Calculated properties

We ran PET-OMAD-S (machine-learned potential) on ordered AuCl0.5Br0.5 [P4/mmm] and found that its ΔEf is 0.35 eV atom⁻¹.

We ran DFT-PBEsol on WS3 (tungsten(VI) sulfide) [P4/nmm] and found that its density ρ is 3.990 g/cm^3, its mean nearest-neighbor separation is 2.211 Å, its a is 6.310 Å, its c-axis lattice parameter is 5.854 Å and its average distance from the S site to its first coordination shell is 2.267 Å.

When the nickel tin antimonide Ni9Sn2Sb [I4/mmm] (under uniaxial strain of +3% in the [100] direction, other dimensions fixed) is calculated with DFT-PBE (remark: doubtful: the average over energy may be far from the value at the Fermi level itself, and can even change the other way), the average DOS within approximately ±0.4 eV of the Fermi level is 0.910 states/eV per atom.

When the cesium rubidium tin iodide CsRbSnI6 [F-43m] is calculated with r²SCAN+D3(BJ) (remark: doubtful: the gap is so narrow that the bands may be inverted), the hole effective mass (harmonic mean over directions) is 0.827 m_e.

We ran DFT-r2SCAN on tetragonal tungsten silicide [I4/mmm] (remark: without LO-TO splitting) and found that its highest optical phonon frequency at Γ is 452 cm^-1. In the lab, WSi2 (I4/mmm) shows a highest zone-centre phonon of 450 cm⁻¹ (film, Raman scattering).

We ran DFT-PBEsol on GeS [R3m] (-2% uniaxial strain along [0001]) and found that its strain energy per atom is 1.284 meV per atom and its stress along the uniaxial loading direction (positive for tension) is -0.990 GPa.

We ran DFT-PBEsol on ordered Sn0.2Si0.3Ge0.5 [Cm] (biaxial ε∥ = -1.2%, (100) plane) and found that its a is 13.56 Å, its cell length b is 4.025 Å, its c-axis lattice parameter is 9.865 Å, its density ρ is 4.818 g/cm^3, its mean nearest-neighbor separation is 2.439 Å and its shortest Si–neighbor distance in the first coordination shell is 2.390 Å.

When LiBiWO6 [Imma] is calculated with DFT-PBEsol, the hole effective mass (harmonic mean over directions) is 3.249 m_e.

When Re2MoO9 [Cmmm] (on the lattice of W2MoO9) is calculated with DFT-PBEsol (remark: doubtful), the average DOS within approximately ±0.4 eV of the Fermi level is 0.294 states/eV per atom.

When B2NAs [R3m] is calculated with GFN1-xTB (tight binding), the volume per atom is 9.7 Å³/atom.

We ran SevenNet-l3i5 (machine-learned potential) on cubic strontium titanium oxide [Pm-3m] (uniaxial strain ∥ [111]: +1.5%) and found that its volume per atom is 12.4 Å³/atom. When unstrained SrTiO3 (Pm-3m) is measured, the volume is 11.91 Å³/atom (diffraction).

We ran DFT-PBE on antifluorite Li2Te [Fm-3m] and found that its ε(0) is 8.7.